Calculated properties

According to PBEsol, Al2Ga3InN6 (R3) (+3% biaxial strain in the (0001) plane) has a cell volume per atom of 12.1 Å3/atom. According to PBEsol, simple cubic As has a cell volume per atom of 19.6 Å3/atom. As measured, As (R-3m) has a volume of 21.53 Å³/atom (diffraction). According to PET-MAD-S 1.6 (machine-learned potential), ZrS2 (P42/nmc) (remark: without LO-TO splitting) has a highest Γ-point phonon frequency of 385 1/cm. When ZrS2 (1T trigonal (phase I), P-3m1) is measured, the highest zone-centre phonon is 332.7 cm⁻¹ (powder, Raman scattering). According to r2SCAN+D3(BJ), MoNbS2Se2 (P-6m2) has a D(E) averaged from about 0.2 eV below to about 0.2 eV above EF of 0.531 states/eV per atom. At the PBEsol level, C14 Laves phase TiFe2 (P63/mmc) (-4.5% biaxial strain in the (0001) plane) shows an εzz (z normal to the (0001) plane) of 4.014 %. According to PBE, GeCo (Pm-3m) (spins alternating (001) planes) has a cell volume per atom of 12.5 Å3/atom. At the r2SCAN level, Sc2YLaO6 (R32) shows a conduction-band effective mass of 0.93 m_0. At the PBE level, Fe3Co2Ni (P4/mmm) (-1% biaxial strain in the (100) plane) shows a cell volume per atom of 11.6 Å3/atom. According to PBE, Pb2SnZr3O9 (P4/mmm) has a computed minimum direct energy gap of 2.158 eV. According to PET-MAD-S 1.6 (machine-learned potential), BaPt5 (P6/mmm) (+0.5% biaxial strain in the (11-20) plane) has a strain energy per atom of 0.788 meV atom⁻¹ and a ⟨σ∥⟩ (tension positive) of 1.323 GPa. At the PBEsol level, ordered Mg0.75Hg0.25Se0.5Te0.5 (Pmmm) shows a cell volume per atom of 23.9 Å3/atom. According to LAK, AlCuAgPt (Pmmm) (+1.6% uniaxial strain along [010], other dimensions held) has a D(E) averaged from about 0.2 eV below to about 0.2 eV above EF of 0.332 states/eV per atom and an average Fermi velocity of 7.983 10⁵ m/s. At the GFN1-xTB (tight binding) level, Nb (Im-3m) shows a cell volume per atom of 19.1 Å3/atom. Experiment gives it a volume of 18.07 Å³/atom (diffraction). At the Tersoff (force field) level, ordered Si0.5Ge0.5 (Imm2) (-1% biaxial strain in the (001) plane) (remark: without LO-TO splitting) shows a highest Γ-point phonon frequency of 519 1/cm. Experiment gives Si0.5Ge0.5 (diamond-type random alloy, Fd-3m) a highest zone-centre phonon of 490 cm⁻¹ (film, 300 K, Raman scattering). At the PET-OMat-S (machine-learned potential) level, CrV (Pm-3m) shows a Hill shear modulus of 40.80 GPa, an aggregate Young's modulus Y (VRH) of 114.8 GPa, an elastic stiffness coefficient c11 of 342.5 GPa, an elastic stiffness coefficient c12 of 138.5 GPa, an elastic stiffness coefficient c44 of 19.64 GPa and a Voigt-Reuss-Hill Poisson ratio ν_VRH of 0.407. According to PBE+D3(BJ), beta-quartz GeO2 (P6222) has an E_form of -1.49 eV atom⁻¹. Experiment gives GeO2 (phase not stated) a formation enthalpy of -580 kJ/mol (298 K). According to r2SCAN+D3(BJ), ordered ZrS0.5SeTe0.5 (P3m1) (on the lattice of Mo2SSe2Te) (remark: doubtful) has a D(E) averaged from about 0.4 eV below to about 0.4 eV above EF of 0.551 states/eV per atom. According to HSE06@PBE, SnHfSrPbO6 (Pmmm) has a computed bandgap of 4.59 eV. At the MACE-MPA-0 (machine-learned potential) level, M-YTaO4 (C2/c) shows a cell volume per atom of 12.7 Å3/atom. In experiments on YTaO4 (P2/c), the volume is 12.21 Å³/atom (diffraction). According to PET-OMat-S (machine-learned potential), In2GaAl3N6 (Cm) (remark: without LO-TO splitting) has a highest Γ-point phonon frequency of 717 1/cm. According to LDA, NbOTe (Cmmm) (remark: doubtful: it includes the strain energy of another functional's geometry) has an E_form of -1.44 eV atom⁻¹. At the PBE level, LuLaF6 (P2/m) shows a conduction-band effective mass of 0.56 m_0. At the PBE+D3(BJ) level, TiSn3Se8 (P-3m1) (-1% uniaxial strain along [1-100]) shows a mean transverse normal strain of 0.325 %. At the PET-OMAD-S (machine-learned potential) level, InGa2As3 (P3m1) shows a bulk elastic modulus of 59 GPa.